DFT (PBEsol) run on Ni7V [P-6m2, No. 187], on the lattice of HfNi7 finished: bulk modulus = 156 GPa
PET-OMat-S (machine-learned potential) run on calcium carbide-II [C2/c, No. 15] finished: bulk modulus = 51 GPa; vs observed: CaC2 (CaC2-I, tetragonal, I4/mmm): bulk modulus = 62 GPa (powder, in situ high-pressure XRD)
SevenNet-0+D3(BJ) (machine-learned potential) run on NO5V [P4/nmm, No. 129] finished: bulk modulus = 82 GPa
EAM (force field) run on WPd7 [I4/mmm] finished: bulk modulus = 174 GPa